Simulation summary

## PuTl7 (Fm-3m, cubic)
r2SCAN results
volume: 28.7 Å³/atom

## In2SnBi2 (C2/m, monoclinic)
r2SCAN+rVV10 results
magnetic moment: 0.00 μB per atom

## TlBa2Cr2F11 (I4/mmm, tetragonal)
r2SCAN+U results
compression modulus: 43 GPa

## K2C3O3N3H (Cmcm, orthorhombic)
HSE06 results
calculated smallest direct gap: 5.91 eV
measured: optical gap 4.94 eV (UV absorption cut-off edge)

## Sr2Nb2O7 (P21)
G0W0 with spin-orbit coupling results
calculated band gap: 4.75 eV
measured: Sr2Nb2O7 (phase not stated): band gap 3.9 eV (indirect, with tail to 3.4 eV, photoelectrolysis quantum efficiency)

## C6H4P4N2F8 (P-1, triclinic)
r2SCAN+D4 results
volume: 13.5 Å³/atom
measured: volume 14.15 Å³/atom (100 K, diffraction)

## Ca2ZnN2 (I4/mmm, tetragonal)
r2SCAN results
mass density: 3.61 g cm⁻³
decomposition energy ΔE_d (compound minus competing phases): -120 meV atom⁻¹
cohesive energy: 3.91 eV/atom

## Sr(OH)2 (Pnma, orthorhombic)
r2SCAN results
magnetic moment: 0.00 μB per atom

## Fe3Co (P4/mmm, tetragonal), (211) slab
r2SCAN results
WF: 4.13 eV

## Sr4Hf3O10 (I4/mmm, tetragonal)
HSE06 results
calculated band gap: 5.29 eV

## Na3PS4 (I-43m), (411) surface
r2SCAN+rVV10 results
remark: may be polar
surface energy: 0.60 J m-2

## Zr2CoSi2 (C2/m)
r2SCAN results
volume: 16.0 Å³/atom

## Sc5GeS5 (C2/m, monoclinic)
r2SCAN results
volume: 19.9 Å³/atom

## ZnMn2S4 (Fd-3m)
r2SCAN results
magnetic moment: 1.14 μB per atom

## MgTeO4 (P21/c, monoclinic), (011) slab
r2SCAN results
surface energy: 1.08 J m-2

## MnCu7 (Fm-3m, cubic)
r2SCAN results
ΔE_f: 0.01 eV/atom